Calculated properties

compound; symmetry; system; observed; theory; remark; calculated band gap Eg [eV]
BiAgBaSe3(010) surface; P21/m; 6.4-Å-thick slab; -; HISS; -; 1.82
ordered Mg0.25Cd0.5Hg0.25Te; P3m1; -; -; HSE06; -; 1.12
ordered Ga0.6Al0.4P0.4Sb0.6; Cm; -; -; N12-SX; -; 1.30
Zn2ZrMg(110) surface; Fm-3m; 16.1-Å-thick slab; -; HSEsol; -; 0.00
silver gallium sulfide; Pmn21; -; AgGaS2 (I-42d): band gap = 2.73 eV; v2-sregTM; doubtful: the gap is so narrow that the bands may be crossed or inverted; 0.02
NiPt2Ge4(11-20) surface; R-3m; 5.9-Å-thick slab; -; HSE06; -; 0.00
Rh2Ta(100) surface; Cmmm; 7.8-Å-thick slab; -; LDA; -; 0.00
AuCuRb2Cl2Br4(100) surface; I4/mmm; 11.1-Å-thick slab; -; HISS; -; 1.39
AgNbZr2; -; (110)-oriented film, ≈7 Å thick, Ag → Cd substitution at the outermost Ag sites; -; HSE12s; -; 0.00
Sr2N2Cl(010) surface; C2/c; 8.1-Å-thick slab; -; r²SCAN; -; 0.46
Cu4Au5Ge(110) surface; P4/mmm; 8.8-Å-thick slab; -; PBEsol; -; 0.00
Sc2Fe3Al; P63/mmc; (10-10) surface, 8.6 Å film; -; HSE06; -; 0.00
GaSc5N6; C2/m; -; -; vdW-DF3-opt2; -; 0.45
lithium metasilicate(110) surface; Cmc21; 4.7-Å-thick slab; -; PBE0@PBE; -; 6.18
ordered Zn0.75Hg0.25Se; Cm; -; -; PBEsol; -; 0.46
ZrGe3(001) surface; Cmcm; 11.5-Å-thick slab; -; HSE06; -; 0.00
ordered MgSe0.5Te0.5; I-42d; -; -; MS-B86bl; -; 3.01
Pt5Rh4(110) surface; I4/mmm; 11.6-Å-thick slab; -; r2SCAN+D3(BJ)-ATM; -; 0.00
FeCoGe4; Cmmm; -; -; HSE06; -; 0.00
ordered Hf0.5Zr0.5Se0.5Te1.5; Cm; 2D sheet, 1 layer thick; -; rVV10; -; 0.00
ZnLaPO(101) surface; P4/nmm; 3.6-Å-thick slab; bulk ZnLaPO (P4/nmm): band gap = 1.5 eV (approximate); HSEsol+SOC; -; 2.60
PdTi2S6; P-1; 2D sheet, 2-layer; -; HSE12; -; 1.40
LaCa4Sr2; P3m1; -; -; r2SCAN+SOC; -; 0.00
LiLaAg2P2; P-3m1; (10-10) surface, 3.7 Å film; -; PBEsol; -; 0.00